Calculated properties

* monoclinic Y3In3Al2N8 (Cm): SevenNet-0+D3(BJ) (machine-learned potential) E_f -0.9 eV/atom
* orthorhombic Ge2N2O (Cmc21): DFT (PBEsol) E_f -0.6 eV/atom
* trigonal TiAl (titanium monoaluminide) (P-3m1): DFT (PBE) E_f -0.2 eV/atom [expt.: TiAl (γ, P4/mmm): formation enthalpy -75.32 kJ/mol (300 K)]
* monoclinic ordered Zr0.5Ti0.5O2 (C2/m): DFT (PBEsol) (remark: doubtful: it includes the strain energy of another functional's geometry) E_f -3.4 eV/atom [expt.: ZrTiO4 (alloy, Pbcn): formation enthalpy -2024 kJ/mol, or -3.496 eV/atom (298.15 K, oxide-melt solution calorimetry)]
* trigonal NbWS2Te2 (P3m1): r2SCAN meta-GGA (remark: doubtful: it includes the strain energy of another functional's geometry) E_f -0.6 eV/atom
* Al4SbPAs2 (Pm): WC (remark: doubtful: it includes the strain energy of another functional's geometry) E_f -0.4 eV/atom
* W3MoGe3Si5 (Cm): DFT (PBEsol) (remark: doubtful: it includes the strain energy of another functional's geometry) E_f -0.3 eV/atom
* orthorhombic YScInN3 (Amm2): PET-MAD-S 1.6 (machine-learned potential) E_f -1.3 eV/atom
* monoclinic ordered GeS0.25Se0.25Te0.5 (P21/m): rev-vdW-DF2 E_f -0.2 eV/atom
* Al2AsSb (Cm): revPBE+D3 E_f -0.3 eV/atom
* tetragonal Zr2Ag (I4/mmm): DFT (PBEsol) E_f -0.1 eV/atom
* rhombohedral PtCoO2 (R-3m): r2SCAN meta-GGA E_f -1.1 eV/atom
* monoclinic Hf2N2O (Cm): MACE-MPA-0+D3(BJ) (machine-learned potential) E_f -2.4 eV/atom
* NbWS2Se2 (Pm): rVV10 E_f -0.8 eV/atom
* Zr2TiS3Se3 (R3): PBE+D3(BJ) E_f -1.4 eV/atom
* orthorhombic PtNiGeSi (Pmn21): DFT (PBEsol) E_f -0.5 eV/atom
* monoclinic ordered Al4.5In1.5S7 (Pm): DFT (PBEsol) E_f -0.8 eV/atom
* monoclinic La2TaAsO8 (Cm): MACE-MPA-0 (machine-learned potential) E_f -2.9 eV/atom
* SrRu2As2 (I4/mmm): DFT (PBE) (remark: doubtful: it includes the strain energy of another functional's geometry) E_f -0.6 eV/atom
* monoclinic ordered ScTa0.5Nb0.5O4 (P2): DFT (PBE) (remark: doubtful: it includes the strain energy of another functional's geometry) E_f -3.1 eV/atom
* monoclinic ordered Hf0.75Zr0.25S0.25Se1.75 (Cm): PBE+D3(BJ) E_f -1.4 eV/atom
* Sn3GeSi2N8 (Pm): MACE-MPA-0+D3(BJ) (machine-learned potential) E_f -0.3 eV/atom
* monoclinic Hf2P3I3 (Pm): PBE+D3(BJ) E_f -0.6 eV/atom
* orthorhombic ordered Ga0.5Al0.5As (Pmn21): SevenNet-l3i5 (machine-learned potential) E_f -0.4 eV/atom